Computed values

Calculations on KFeSc2S5 [P3m1] with r2SCAN meta-GGA yield a magnetic moment of 0.00 μB per atom.
Calculations on W2FeB2 [Immm] with r2SCAN meta-GGA yield a density of 14.30 g/cm³, an energy above competing phases of 16 meV/atom, a cohesive energy of 6.96 eV/atom and a states at Fermi level of 0.41 per eV per atom.
With r2SCAN meta-GGA, we obtain for CaTiN2 [P4/nmm] a density of 3.58 g/cm³, an energy above competing phases of -92 meV/atom and a cohesive energy of 5.73 eV/atom.
Calculations on vacancy-ordered double perovskite Cs2HfCl6 with HSE06 hybrid DFT yield a calculated band gap of 5.53 eV. In the lab, it shows an optical gap of 5.6 eV (powder, photoluminescence excitation maximum of the intrinsic 375 nm emission).
Calculations on Mn2AlB2 MAB phase with DFT (PBE) yield a formation energy of -0.46 eV per atom.
With a test of r2SCAN+U+rVV10's magnetic order (no splitting calculated), we obtain for CsVBr3 [P63/mmc] a mean altermagnetic splitting in HSE06 of 0.000 eV.
With r2SCAN meta-GGA, we obtain for TlCd2GaTe4 [Ama2] a formation energy of -0.45 eV per atom.
With DFT (PBE), we obtain for K8Ni2Se2Cl7 [I4/mmm] a magnetic moment of 0.10 μB per atom.
With r2SCAN+rVV10, we obtain for (As4S4)(NH3)2 [C2] a formation energy of -0.24 eV per atom.
Calculations on TiTaO4 [I-4m2] with r2SCAN meta-GGA yield a density of 6.49 g/cm³, a cohesive energy of 7.10 eV/atom and a states at Fermi level of 0.26 per eV per atom.
Calculations on BiGeTe3 [R-3] with HSE06 hybrid DFT yield a calculated least direct gap of 0.83 eV and a calculated band gap with spin-orbit coupling of 0.15 eV.
With r2SCAN meta-GGA, we obtain for CrZrF6 [I4/mmm] a largest atomic moment of 3.14 μB, a magnetisation of 0.00 T and a lead of parallel spins over the best other order of -1 meV per magnetic atom.
With DD-r2SCANH with spin-orbit coupling, we obtain for CaGeF6 [Pna2_1] a calculated band gap of 13.07 eV.
With r2SCAN meta-GGA, we obtain for Ba2Rh3Pb [R-3m] a volume of 22.6 Å³ per atom.
Calculations on Na2UTiO6 [R3] with r2SCAN meta-GGA yield a density of 5.31 g/cm³, an energy above competing phases of 27 meV/atom and a cohesive energy of 5.89 eV/atom.
With PBE0, we obtain for alpha-LiFeO2-type LiInO2 a calculated band gap of 4.11 eV. Experiment gives LiInO2 (I41/amd) a band gap of 4.0 eV (tetragonal, powder, UV-vis diffuse reflectance).
With PBE linear response, we obtain for MnPdAs [P4/nmm] (transition: Curie) a Curie-Weiss temperature by linear response of 537 K.
Calculations on Ni4GaSi [P2_1/m] with r2SCAN meta-GGA yield a volume of 11.0 Å³ per atom.
With HSE06 hybrid DFT, we obtain for Ca(BH4)2 [P41212] a formation energy of -0.37 eV per atom.
Calculations on Li3VO4 [I-42m] with r2SCAN meta-GGA yield an electronic permittivity by r2SCAN of 3.08.
With r2SCAN meta-GGA, we obtain for Na2EuO3 [Cmmm] a magnetic moment of 0.83 μB per atom.
Calculations on CeBeN2 [Cmcm] with r2SCAN meta-GGA yield a shear modulus of 91 GPa and a Young's modulus of 235 GPa.
Calculations on Be2MnO3 [Cmc2_1] with r2SCAN meta-GGA yield a volume of 8.5 Å³ per atom.
With r2SCAN meta-GGA, we obtain for LiGe2N3 [Cc] a volume of 10.9 Å³ per atom.
With r2SCAN meta-GGA, we obtain for ordered FeSe0.5S1.5 [Pm] a volume of 14.2 Å³ per atom.
Calculations on CsTlTe [F-43m] with DFT (PBE) yield a density of 3.72 g/cm³, an energy above competing phases of 74 meV/atom and a cohesive energy of 2.31 eV/atom.
Calculations on CsMnHfF7 [Amm2] with r2SCAN+U yield a volume of 15.8 Å³ per atom.
Calculations on LiAg2VO4 [P-42c] with r2SCAN+rVV10 yield a formation energy of -1.64 eV per atom.
With r2SCAN+rVV10, we obtain for SrCa2Br6 [Pbcn] a formation energy of -2.32 eV per atom.
With DFT (PBE), we obtain for Rb3FeS3 [P-62m] a largest atomic moment of 2.95 μB, a magnetisation of 0.20 T, a size of the spin polarisation at Fermi level of 65 % and a lead of parallel spins over the best other order of 11 meV per magnetic atom.
With G0W0 with the Bethe-Salpeter equation (from r2SCAN), we obtain for LaAcCl6 [P-6] a calculated optical gap by G0W0 and the Bethe-Salpeter equation of 6.96 eV, an energy of the lowest direct exciton by G0W0 and the Bethe-Salpeter equation of 6.96 eV and a calculated binding energy of the exciton that the optical gap counts of 0.86 eV.
With r2SCAN+rVV10, we obtain for KNa3O2 [R-3m] a volume of 15.9 Å³ per atom.